Computed values

Task: estimate the DFT (r2SCAN) result for Mn3Co13Be2Si2 in P4/mmm.
Answer: largest atomic moment 3.23 μB, magnetisation 1.66 T, size of the spin polarisation at Fermi level 47 % and lead of parallel spins over the best other order 11 meV per magnetic atom

Task: estimate the PBE+U result for Fe3AlO6 in R32.
Answer: largest atomic moment 3.81 μB, magnetisation 0.00 T and lead of parallel spins over the best other order -262 meV per magnetic atom

In experiments on Co2FeAl (Fm-3m), the saturation magnetisation is 1.23 T (bulk). In experiments on CoFe0.5Al0.5 (Pm-3m), the ordered moment is 2.68 μB (film, 10 nm, for Fe, 300 K, XMCD sum rules).
Task: estimate the DFT (r2SCAN) result for full-Heusler Co2FeAl.
Answer: largest atomic moment 2.93 μB, magnetisation 1.29 T and size of the spin polarisation at Fermi level 64 %

Q: What does DFT (r2SCAN) give for LaCoO2F in P4/mmm?
A: The largest atomic moment is 2.40 μB, the magnetisation is 0.00 T and the lead of parallel spins over the best other order is -184 meV per magnetic atom.

As measured, TlMnCl3 (phase not stated) has an ordered moment of 4.7 μB (for Mn, 4.2 K, neutron diffraction).
Q: What does r2SCAN+U give for cubic perovskite TlMnCl3 in Pm-3m?
A: The largest atomic moment is 4.45 μB, the magnetisation is 0.00 T and the lead of parallel spins over the best other order is -43 meV per magnetic atom.

Q: What does DFT (r2SCAN) give for CsCo2S2 in I4/mmm (remark: the magnetic order is undecided)?
A: The largest atomic moment is 2.22 μB, the magnetisation is 0.00 T, the size of the spin polarisation at Fermi level is 0.0 % and the lead of parallel spins over the best other order is 0.0 meV per magnetic atom.

Q: What does DFT (r2SCAN) give for Mn2Co4BeSi in P4/mmm?
A: The largest atomic moment is 2.75 μB, the magnetisation is 1.15 T, the size of the spin polarisation at Fermi level is 59 % and the lead of parallel spins over the best other order is 110 meV per magnetic atom.

Experiment gives KCoF3 (Pm-3m) an ordered moment of 3.33 μB (powder, for Co, neutron diffraction).
Task: estimate the DFT (r2SCAN) result for perovskite KCoF3 in Pm-3m.
Answer: largest atomic moment 2.58 μB and magnetisation 0.00 T

Q: What does r2SCAN+U give for RbFe2F7 in I4/mmm?
A: The largest atomic moment is 3.86 μB, the magnetisation is 0.00 T and the lead of parallel spins over the best other order is -81.9 meV per magnetic atom.

Task: estimate the r2SCAN+U result for NaMn2GaO4 in I-42m.
Answer: largest atomic moment 4.04 μB, magnetisation 0.00 T and lead of parallel spins over the best other order -69 meV per magnetic atom

Task: estimate the DFT (r2SCAN) result for L21 Ni2MnAl.
Answer: largest atomic moment 3.63 μB, magnetisation 1.16 T, size of the spin polarisation at Fermi level 56 % and lead of parallel spins over the best other order 48 meV per magnetic atom

Q: What does r2SCAN+U give for AgFeO2 in I-42d?
A: The largest atomic moment is 3.70 μB, the magnetisation is 0.00 T and the lead of parallel spins over the best other order is -263 meV per magnetic atom.

In the lab, Co2FeSi (Fm-3m) shows an ordered moment of 2.6 μB (L2_1 full Heusler, for Fe, 300 K, XMCD at L2) and a saturation magnetisation of 1.546 T (bulk).
Q: What does DFT (r2SCAN) give for Co2FeSi in Fm-3m?
A: The largest atomic moment is 3.10 μB, the magnetisation is 1.59 T and the size of the spin polarisation at Fermi level is 70 %.

Task: estimate the DFT (PBE) result for Mn2Co13Be3Si2 in I4/mmm.
Answer: largest atomic moment 2.70 μB, magnetisation 1.23 T, size of the spin polarisation at Fermi level 21 % and lead of parallel spins over the best other order 52 meV per magnetic atom

Q: What does DFT (r2SCAN) give for La2Mn2Si2O in P42/nmc?
A: The largest atomic moment is 3.51 μB, the magnetisation is 0.00 T, the size of the spin polarisation at Fermi level is 0.0 % and the lead of parallel spins over the best other order is -176.4 meV per magnetic atom.

Experimentally, Sr2Co2O5 (Ima2) has an ordered moment of 3.12 μB (for Co, give or take 0.13, the larger of two, on the octahedral site, at 10 K, by neutron diffraction, on a powder).
Task: estimate the DFT (r2SCAN) result for Sr2Co2O5 in Ima2 (remark: the magnetic order is undecided).
Answer: largest atomic moment 2.67 μB, magnetisation 0.09 T, size of the spin polarisation at Fermi level 58 % and lead of parallel spins over the best other order -71 meV per magnetic atom

Q: What does DFT (r2SCAN) give for Mn4Ni5Be in P4/mmm?
A: The largest atomic moment is 3.60 μB, the magnetisation is 0.00 T, the size of the spin polarisation at Fermi level is 0.0 % and the lead of parallel spins over the best other order is -57 meV per magnetic atom.

Q: What does r2SCAN+U give for NiCrO3 in R32?
A: The largest atomic moment is 2.06 μB, the magnetisation is 0.98 T, the size of the spin polarisation at Fermi level is 100 % and the lead of parallel spins over the best other order is 8 meV per magnetic atom.

In the lab, ThMn2Si2 (I4/mmm) shows an ordered moment of 1.75 μB (tetragonal, for Mn).
Q: What does DFT (r2SCAN) give for ThMn2Si2 in I4/mmm?
A: The largest atomic moment is 3.35 μB, the magnetisation is 0.00 T, the size of the spin polarisation at Fermi level is 0.0 % and the lead of parallel spins over the best other order is -106 meV per magnetic atom.

Experiment gives MnP (Pnma) an ordered moment of 1.3 μB (for Mn) and a net moment of 0.645 μB/atom (roughly, in the ferromagnetic phase, which becomes helical below 50 K).
Task: estimate the DFT (r2SCAN) result for orthorhombic MnP in Pnma.
Answer: largest atomic moment 2.25 μB, magnetisation 0.00 T, size of the spin polarisation at Fermi level 0.0 % and lead of parallel spins over the best other order -26 meV per magnetic atom

Task: estimate the DFT (r2SCAN) result for Mn4Co7Si4 in P-43m.
Answer: largest atomic moment 3.11 μB, magnetisation 1.26 T and size of the spin polarisation at Fermi level 26 %

Q: What does DFT (r2SCAN) give for LiSrFeAs2 in P3m1?
A: The largest atomic moment is 3.38 μB, the magnetisation is 0.00 T and the lead of parallel spins over the best other order is -292 meV per magnetic atom.

Task: estimate the r2SCAN+U result for CsMnCl3 in R-3m.
Answer: largest atomic moment 4.49 μB, magnetisation 0.00 T and lead of parallel spins over the best other order -24 meV per magnetic atom

Q: What does DFT (r2SCAN) give for Mn2Co3Ni2Ga in P4mm?
A: The largest atomic moment is 3.54 μB, the magnetisation is 1.69 T, the size of the spin polarisation at Fermi level is 30 % and the lead of parallel spins over the best other order is 34 meV per magnetic atom.

Experiment gives FeF3 (R-3c) an ordered moment of 4.45 μB (rhombohedral, for Fe, neutron diffraction) and a saturation magnetisation of 0.004 T (300 K).
Task: estimate the r2SCAN+U result for rhombohedral FeF3 in R-3c.
Answer: largest atomic moment 4.08 μB, magnetisation 0.00 T and lead of parallel spins over the best other order -135 meV per magnetic atom

Q: What does DFT (r2SCAN) give for Ta3Ni5Si in P63/mcm?
A: The largest atomic moment is 0.44 μB, the magnetisation is 0.34 T, the size of the spin polarisation at Fermi level is 30 % and the lead of parallel spins over the best other order is 9 meV per magnetic atom.

Task: estimate the DFT (r2SCAN) result for MnFe6PtN2 in P4/mmm.
Answer: largest atomic moment 3.11 μB, magnetisation 2.10 T, size of the spin polarisation at Fermi level 66 % and lead of parallel spins over the best other order 20.9 meV per magnetic atom

In the lab, RbFeF3 (Pm-3m) shows an ordered moment of 4.6 μB (for Fe). In the lab, RbFeF3 (phase not stated) shows a saturation moment per atom of 0.103 μB (1.46 K, weak spontaneous moment).
Q: What does r2SCAN+U give for RbFeF3 in Cmmm?
A: The largest atomic moment is 3.49 μB, the magnetisation is 0.00 T and the lead of parallel spins over the best other order is -37 meV per magnetic atom.

Task: estimate the r2SCAN+U result for trirutile LiFe2F6 in P42nm.
Answer: largest atomic moment 4.08 μB, magnetisation 0.00 T and lead of parallel spins over the best other order -36 meV per magnetic atom

Q: What does DFT (r2SCAN) give for Ba3Pb2Fe4O11 in I4/mmm?
A: The largest atomic moment is 3.60 μB, the magnetisation is 0.00 T and the lead of parallel spins over the best other order is -214 meV per magnetic atom.

In the lab, Mn2CoAl (F-43m) shows a saturation moment per atom of 0.5 μB (polycrystal, 5 K, SQUID magnetometry).
Task: estimate the DFT (r2SCAN) result for Mn2CoAl in Fm-3m.
Answer: largest atomic moment 3.37 μB, magnetisation 1.87 T, size of the spin polarisation at Fermi level 9 % and lead of parallel spins over the best other order 103 meV per magnetic atom

Q: What does DFT (r2SCAN) give for KMnTe2 in I-4m2?
A: The largest atomic moment is 4.15 μB, the magnetisation is 0.35 T, the size of the spin polarisation at Fermi level is 100 % and the lead of parallel spins over the best other order is 33 meV per magnetic atom.